First-principles data

zircon-type ScAsO4
functional: HSEsol
calculated energy band gap: 5.52 eV

corundum-type In2O3 in R-3c, (0001) surface, 12.3 Å film
functional: PBE+D3(BJ)
calculated energy band gap: 1.32 eV
measured: bulk In2O3 (corundum (α), R-3c): optical gap 3.7 eV

CuPt-ordered InAs0.5Sb0.5 in R3m, (11-20) surface plane, 8.9 Å thick
functional: PBE
calculated energy band gap: 0.88 eV
measured: InAs0.5Sb0.5 (alloy, zinc blende, F-43m): band gap 0.11 eV (film, 5 K, magneto-infrared transmission)

LuN in Fm-3m, (001) surface plane, 14.1 Å thick
functional: HSE06
calculated energy band gap: 1.08 eV
measured: bulk LuN (rock-salt, Fm-3m): band gap 1.6 eV

As2Sb2Se3Te3 in Cm
functional: PBE+D3(BJ)
remark: doubtful: the gap is so narrow that the bands may be crossed or inverted
calculated energy band gap: 0.09 eV

rhombohedral Sb2Se3 in R-3m, sheet, 1 layer
functional: r²SCAN+D4
calculated energy band gap: 0.83 eV
measured: bulk Sb2Se3 (phase not stated): band gap 1.2 eV (direct, approximate)

wurtzite HgTe, (10-10) surface plane, 16.0 Å thick
functional: PBEsol+D3
calculated energy band gap: 0.69 eV
measured: bulk HgTe (F-43m): band gap 0.0 eV (300 K)

ZnSiN2 in R-3m, (11-20) surface plane, 8.5 Å thick
functional: HSE06@PBE
calculated energy band gap: 2.60 eV

ordered PdGe0.5Si0.5 in P2_1, (100) surface plane, 4.9 Å thick
functional: r²SCAN
calculated energy band gap: 0.00 eV

MoSTe in R3m, sheet, 1 layer
functional: r²SCAN
calculated energy band gap: 1.10 eV

GeBi2Te4 in R-3m, sheet, 1 layer
functional: LDA
calculated energy band gap: 0.93 eV
measured: bulk GeBi2Te4 (R-3m): band gap 0.18 eV

CsPbBr3 in I4/mcm, (100) surface plane, 16.6 Å thick
functional: PBE
calculated energy band gap: 2.26 eV

3R-MoTe2 in R3m
functional: rSCAN
calculated energy band gap: 0.91 eV
measured: MoTe2 (2H hexagonal, P63/mmc): band gap 0.83 eV

SrB6 in Pm-3m, (110) surface plane, 8.9 Å thick
functional: HSE06
calculated energy band gap: 0.00 eV
measured: bulk SrB6 (cubic hexaboride, Pm-3m): band gap 1.15 eV (single crystal, ARPES)

AlGa3N4 in Pm-3m
functional: GW (G₀W₀@PBEsol)
calculated energy band gap: 2.04 eV
measured: AlGa3N4 (alloy, P63mc): band gap 3.95 eV (film, 106 nm, 300 K, spectroscopic ellipsometry)

TiO2-II, (001) surface plane, 7.3 Å thick
functional: HSE06
calculated energy band gap: 3.64 eV
measured: TiO2 (Pbcn): band gap 3.18 eV (powder, nanostructure, valence-loss EELS and UV-VIS diffuse reflectance)

CdHgSeTe in P3m1, (11-20) surface plane, 4.5 Å thick
functional: r²SCAN
calculated energy band gap: 2.14 eV

wurtzite InP in P6_3mc
functional: PBE+D3
calculated energy band gap: 0.49 eV
measured: InP (P63mc): band gap 1.42 eV (nanostructure, 300 K, photoluminescence)

ZrTiNbN3 in Imm2, (010) surface plane, 4.4 Å thick
functional: rev-vdW-DF2
calculated energy band gap: 0.00 eV

ordered CdS0.8Se0.2 in Imm2, (100) surface plane, 4.2 Å thick
functional: PBE
calculated energy band gap: 2.26 eV

CoCuGa3 in P3m1
functional: PBE
calculated energy band gap: 0.00 eV

CdMg2ZnS2Se2 in Cmm2
functional: PBEsol
calculated energy band gap: 1.82 eV

theta-Al2O3, (100) surface plane, 5.8 Å thick
functional: LDA
calculated energy band gap: 4.05 eV
measured: bulk Al2O3 (θ, C2/m): band gap 7.4 eV

InAl3O6 in R3
functional: r²SCAN
calculated energy band gap: 4.49 eV

Ta2NbWO8 in Imm2
functional: rev-vdW-DF2+U
calculated energy band gap: 0.00 eV

spinel Fe2GaO4
functional: PBE
calculated energy band gap: 0.00 eV

CaBi2 in Cmcm, (001) surface plane, 6.8 Å thick
functional: r²SCAN+rVV10
calculated energy band gap: 0.00 eV
measured: bulk CaBi2 (Cmcm): band gap 0 eV (a metal, no gap)

WO2 in R3m
functional: r²SCAN
calculated energy band gap: 1.12 eV

CdMnTe2 in P-3m1, (10-10) surface plane, 3.7 Å thick
functional: PBE
remark: not the ground state
calculated energy band gap: 0.00 eV
measured: bulk CdMnTe2 (alloy, F-43m): band gap 2.1 eV (293 K, optical absorption edge)

BiInSe3 in R3m
functional: LDA
calculated energy band gap: 0.55 eV
measured: BiInSe3 (alloy, R-3m): band gap 0.85 eV (film, optical)

ordered Ge0.25Si0.75 in P3m1, (11-20) surface plane, H-passivated thin film, t = 15.6 Å
functional: PBE0@PBE
calculated energy band gap: 2.10 eV

Pb2ZrTiO6 in Amm2, (010) surface plane, 16.0 Å thick
functional: PBEsol
calculated energy band gap: 2.39 eV